Within DFT (r2SCAN), MnFe4Co2Al (space group Pmma) is found to have an E_f of -0.20 eV/atom.
Within DFT (r2SCAN), Ga₂S₃ (space group I4₁md) is found to have an E_f of -0.79 eV/atom. When Ga2S3 (Cc) is measured, the formation enthalpy is -516 kJ/mol (298 K, thermochemical tables).
BiTcO5 (space group P-1) was studied in DFT (r2SCAN), where its E_f equals -1.44 eV/atom.
Mn₂Co₂Al (space group I4/mmm) was studied in DFT (r2SCAN), where its E_f equals -0.30 eV/atom.
Within DFT (r2SCAN), Mg₂Ni₃Pt (space group R3̄m) is found to have an E_f of -0.35 eV/atom.
CsThCo4Ge2P2 (space group P4/mmm) was studied in DFT (r2SCAN), where its E_f equals -0.53 eV/atom.
Within HSEsol, pyrochlore Ca₂Ta₂O₇ is found to have an E_f of -3.21 eV/atom.
Within r²SCAN+rVV10, Ni₂Cu₄InSb (space group P4̄m2) is found to have an E_f of 0.00 eV/atom.